Simulation summary

rubidium magnesium silver telluride (RbMgAgTe₂) [I-4m2], [001] axis strained uniaxially by -0.5% | GW (G₀W₀@HSE06) | calculated energy band gap: 2.84 eV
MgYAuAg intermetallic [F-43m] | r2SCAN | mean atomic volume: 20.7 Å^3/atom
strontium nickel fluoride (SrNiF₆) [R-3m], under 16 GPa pressure | r2SCAN | mean atomic volume: 10.4 Å^3/atom [observed: SrNiF6 (R-3m) at ambient pressure: volume 12.02 Å³/atom (diffraction)]
MgRuGa intermetallic [Pmmm], +0.8% equibiaxial strain in (100) | PBEsol+DMFT | largest paramagnetic-state d-shell local moment at long times: 0.190 μ_B | maximum instantaneous local moment of a d shell: 1.382 μ_B | m*/m_band: 1.262
rubidium platinum selenide (Rb₂PtSe₂) [Immm], (100) biaxial strain, ε∥ = +3.6%, ε⊥ = 0 | PBEsol | lowest ω_opt(Γ) (< 0 if imaginary): 43.44 1/cm | mean high-frequency relative permittivity: 5.919 | zero-frequency electronic refractive index (directional average): 2.433
In₃AlSb₂As₂ [C2], under 1 GPa pressure | PBEsol (remark: without LO-TO splitting) | highest Γ-point phonon frequency: 340 1/cm
MoNi₃Zn₂ intermetallic [P4/mmm] | HSE06 | formation energy: -0.12 eV/atom
calcium cadmium arsenide (Ca₄CdAs) [P4/mmm] | PBEsol | DOS near EF (about ±0.2 eV): 0.477 states/eV per atom | polycrystalline shear modulus in the Voigt-Reuss-Hill approximation: 15.13 GPa | polycrystalline Young's modulus (Hill): 39.21 GPa | elastic stiffness constant C11: 45.55 GPa | elastic stiffness constant C12: 33.87 GPa | elastic stiffness constant C13: 16.04 GPa